Q: What does GGA-PBE give for Ti3Te4 [C2/m, #12]?
A: The average volume per atom is 24.2 Å³ per atom.

Task: estimate the PET-OMat-S+D3(BJ) (machine-learned potential) result for CuPt-ordered In0.5Ga0.5As.
Answer: average volume per atom 25.8 Å³ per atom

Q: What does GGA-PBE give for Au [Im-3m]?
A: The average volume per atom is 18.0 Å³ per atom.
In experiments on Au (Fm-3m), the volume is 16.96 Å³/atom (diffraction).

Task: estimate the GGA-PBEsol result for Mg6SbP2As [C2/m, #12].
Answer: average volume per atom 23.4 Å³ per atom

Task: estimate the PW91 result for NaGaS2 [I-42d, #122].
Answer: average volume per atom 23.6 Å³ per atom

Task: estimate the r2SCAN meta-GGA result for zinc blende Si0.5Ge0.5.
Answer: average volume per atom 21.5 Å³ per atom

Q: What does GGA-PBEsol give for Sn2F3I [Cmcm, #63]?
A: The average volume per atom is 21.8 Å³ per atom.
When it is measured, the volume is 22.97 Å³/atom (diffraction).

Task: estimate the DFT-LDA result for LiFeSTe [P3m1, #156].
Answer: average volume per atom 18.6 Å³ per atom